First-principles data

ordered SnTe$_{0.25}$Se$_{0.75}$ [Pm, no. 6]
functional: HSE06+D3
calculated energy band gap: 0.76 eV

gallium(II) sulfide (GaS) [R$\bar{3}$m, no. 166]
functional: DFT-HSE06
calculated energy band gap: 2.43 eV
experimental value: GaS (3-layer polytype, R-3m): band gap = 2.55 eV (film, room-temperature photoluminescence)

Fe$_5$CoGa$_2$ [Pbam, no. 55]
functional: DFT-r2SCAN
calculated energy band gap: 0.00 eV

CdSn2As2 [I41/amd]
functional: DFT-r2SCAN
calculated energy band gap: 0.00 eV

ZnAlPS [R3m, no. 160]
functional: DFT-HSE06
calculated energy band gap: 3.03 eV

AgZnGaTe$_3$ [I$\bar{4}$2d, no. 122]
functional: DD-r²SCANH with spin-orbit coupling
calculated energy band gap: 1.19 eV

Ba$_3$Te$_2$O$_9$ [R$\bar{3}$c, no. 167]
functional: DFT-HSE06
calculated energy band gap: 4.54 eV

ordered MoTe$_{0.5}$Se$_{1.5}$ [P3m1, no. 156]
functional: G0W0 with spin-orbit coupling
calculated energy band gap: 1.03 eV
experimental value: MoTe0.5Se1.5 (alloy, P63/mmc): optical gap = 1.42 eV (1 layer, photoluminescence peak)

ordered AlSb$_{0.5}$P$_{0.5}$ [I$\bar{4}$2d, no. 122]
functional: DFT-HSE06
calculated energy band gap: 1.79 eV

Sr$_3$GeO [Pnma, no. 62]
functional: PBE0
calculated energy band gap: 1.31 eV

GaAl$_2$P$_3$ [P3m1, no. 156]
functional: DFT-HSE06
calculated energy band gap: 2.24 eV

ordered Cd$_{0.5}$Zn$_{0.5}$Te [I$\bar{4}$2d, no. 122]
functional: r²SCAN+rVV10
calculated energy band gap: 1.45 eV

Ca3Ti2Si3O12 [Ia-3d]
functional: DFT-HSE06
calculated energy band gap: 3.12 eV

magnesium diselenite (MgSe$_2$O$_5$) [Pbcn, no. 60]
functional: DD-r²SCANH with spin-orbit coupling
calculated energy band gap: 5.63 eV

Cu$_2$CdO$_4$ [I4$_1$/a, no. 88]
functional: DFT-HSE06
calculated energy band gap: 1.76 eV

TlIn$_2$GaSe$_4$ [I222, no. 23]
functional: DFT-HSE06
calculated energy band gap: 0.58 eV

MnSbSe$_2$Cl [C2/m, no. 12]
functional: DFT-HSE06
calculated energy band gap: 1.76 eV

Cs2Sb4O11 [C2/m]
functional: DFT-HSE06
calculated energy band gap: 3.87 eV

Li$_3$CaGa$_2$ [Cmcm, no. 63]
functional: DFT-PBEsol
calculated energy band gap: 0.00 eV

Hg3TeSe2 [Cc]
functional: DFT-HSE06
calculated energy band gap: 0.00 eV

Mg$_2$ZrO$_4$ [P4$_1$22, no. 91]
functional: DFT-HSE06
calculated energy band gap: 6.31 eV

Cs$_2$CuNbTe$_4$ [Fddd, no. 70], spin-unpolarized
functional: r²SCAN+rVV10
calculated energy band gap: 1.35 eV

MgMnF6 [R-3]
functional: r²SCAN+rVV10
calculated energy band gap: 3.33 eV

AgScS$_2$ [P$\bar{3}$m1, no. 164]
functional: DFT-HSE06
calculated energy band gap: 1.94 eV